Simulation summary

With HSE06, we obtain for cubic NiSi2 in Fm-3m (uniaxial strain ∥ [110]: +1%) a lowest zone-centre optic mode frequency (negative when imaginary) of 309.2 1/cm.
Calculations on monoclinic Sn2Pd2La in C2/m with HSE06 yield a formation enthalpy of -1.0 eV per atom.
Calculations on rhombohedral MgSrS2O8 in R-3 (+3% biaxial strain in (0001), no Poisson relaxation) with vdW-DF3-opt1 yield a calculated lowest direct bandgap of 5.921 eV.
With vdW-DF-C09, we obtain for monoclinic ordered Nb2CSe0.5S0.5Te in Cm (+1.5% biaxial strain parallel to (100)) a N(E) within ~0.2 eV of EF of 0.194 states/eV per atom.
With r2SCAN+rVV10, we obtain for tetragonal TaZr3Si4Te4 in I4mm a N(E) within ~0.4 eV of EF of 0.274 states/eV per atom.
With BEEF-vdW, we obtain for monoclinic RuO4 in C2/c (P = 1.5 GPa) (remark: without LO-TO splitting) a highest optical phonon frequency at Γ of 947 1/cm.
Calculations on tetragonal Sb2Se in P4/nmm with rev-vdW-DF2 yield a formation enthalpy of 0.1 eV per atom.
With r2SCAN, we obtain for Zr2TiCo6Sn3 in Immm a magnetic moment of 0.5 Bohr magnetons per atom.
With HSE06, we obtain for hexagonal ordered PbSe0.5Te0.5 in P-6m2 an average volume per atom of 40 A^3/atom.
With r2SCAN, we obtain for orthorhombic AlGa2P3 in Cmc21 an average volume per atom of 20 A^3/atom.
With SCAN, we obtain for zinc-blende AlN (+2% biaxial strain parallel to (001)) an average volume per atom of 11 A^3/atom. Experiment gives unstrained AlN (P63mc) a volume of 10.43 Å³/atom (diffraction).
Calculations on cubic SnZr3O in Pm-3m with rSCAN (remark: doubtful: it includes the strain energy of another functional's geometry) yield a formation enthalpy of -1.3 eV per atom.
With SOGGA, we obtain for orthorhombic ZnIrTa in Imm2 a N(E) within ~0.2 eV of EF of 0.566 states/eV per atom, a ⟨vF⟩ of 4.737 10⁵ m/s, a direction-averaged Drude plasma frequency of 4.917 eV and an orientation-averaged ρλ product of 10.74 10⁻¹⁶ Ω m².
Calculations on orthorhombic SnCa3F2 in Cmcm (+0.8% biaxial strain parallel to (001)) with WC yield an average volume per atom of 23 A^3/atom.
With rigid-ion Morse (force field), we obtain for cubic ZrBaO3 an average volume per atom of 15 A^3/atom. As measured, it has a volume of 14.73 Å³/atom (diffraction).
With PBEsol+U, we obtain for MgZn2O3 in I-4m2 (-2% biaxial strain in the (001) plane) an elastic strain energy of 3.478 meV atom⁻¹ and a mean in-plane normal stress in the tension-positive convention of -2.393 GPa.
Calculations on InGaO3 in Pcca (on the lattice of BiGaO3) with HSE06 yield a calculated bandgap energy of 2.3 eV. Experimentally, unstrained InGaO3 (β-Ga2O3 type, C2/m) has a band gap of 3.3 eV (approximate).
Calculations on cubic PtZrGe in F-43m with PET-OMat-S (machine-learned potential) yield a Voigt–Reuss–Hill shear modulus of 57.12 GPa, a Young's modulus (Voigt–Reuss–Hill average) of 151.1 GPa, an elastic stiffness coefficient c11 of 198.3 GPa, an elastic stiffness coefficient c12 of 113.3 GPa, an elastic stiffness coefficient c44 of 69.67 GPa and a Voigt-Reuss-Hill Poisson ratio ν_VRH of 0.322.
With MACE-MPA-0 (machine-learned potential), we obtain for monoclinic In5N2PSbAs in Cm a formation enthalpy of 0.0 eV per atom.
Calculations on CaZn3SeTe3 in R3m (at 6 GPa) with PBEsol (remark: without LO-TO splitting) yield a highest optical phonon frequency at Γ of 270 1/cm.
With PBEsol, we obtain for tetragonal Ga2Ti2La in I4/mmm an orientation-averaged ρλ product of 12.62 10⁻¹⁶ Ω m², an in-plane ρλ product of 14.64 10⁻¹⁶ Ω m² and a product of resistivity and electron mean free path along the c direction of 9.887 10⁻¹⁶ Ω m².
Calculations on trigonal PbZrHf2Se8 in P3m1 with rVV10 yield a lowest zone-centre optic mode frequency (negative when imaginary) of 11.54 1/cm.
With r2SCAN, we obtain for Ti3Mo3C4N2 in P4mm (on the lattice of Ti3Ta3C4N2) a calculated bandgap energy of 0.0 eV.
Calculations on trigonal TiSn2S3Se3 in P3m1 with HSE06+D3(BJ) yield an elastic stiffness coefficient c13 of 15.50 GPa, an elastic stiffness coefficient c33 of 46.07 GPa, an elastic stiffness coefficient c44 of 14.44 GPa and a Voigt-Reuss-Hill Poisson ratio ν_VRH of 0.234.
Calculations on monoclinic ZnHg2MgCd2S6 in Cm with GAM yield a calculated bandgap energy of 1.1 eV.
Calculations on tetragonal GaInMnTe4 in I-4 with TASK (remark: not the ground state) yield a magnetic moment of 0.7 Bohr magnetons per atom.
Calculations on BaBi in P-6m2 with PET-OMAD-S (machine-learned potential) yield an elastic stiffness coefficient c44 of 17.01 GPa, a Voigt-Reuss-Hill Poisson ratio ν_VRH of 0.272, a polycrystalline longitudinal sound velocity of 2.604 km s⁻¹, a polycrystalline transverse sound velocity of 1.458 km s⁻¹ and an elastic Debye temperature θD of 137.0 K.
Calculations on monoclinic AgYCaSrSe4 in P2/m (+0.8% biaxial strain parallel to (001)) with rSCAN yield a calculated lowest direct bandgap of 1.728 eV.
With HSE06, we obtain for Rb2VCl3F in Immm (remark: not the ground state) a lattice parameter along the a axis of 4.228 Å, a cell parameter along the b axis of 5.100 Å, a unit cell dimension c of 16.70 Å, a crystal density of 3.203 g cm⁻³, a mean nearest-neighbour distance of 2.616 Å and a shortest F–neighbor distance in the first coordination shell of 2.114 Å.
Calculations on tetragonal PtMoTi2 in P4/mmm with HSE06 yield a N(E) within ~0.4 eV of EF of 0.490 states/eV per atom and a max. Γ phonon freq. (computed cell) of 328.5 1/cm.
With r2SCAN, we obtain for tetragonal ordered Hf0.5Ti0.5Au in P4mm (-0.75% biaxial strain parallel to (001)) an εzz (z normal to the (001) plane) of 0.871 %.
With HSEsol, we obtain for tetragonal ordered MgS0.2Se0.8 in I4/mmm a calculated bandgap energy of 2.8 eV.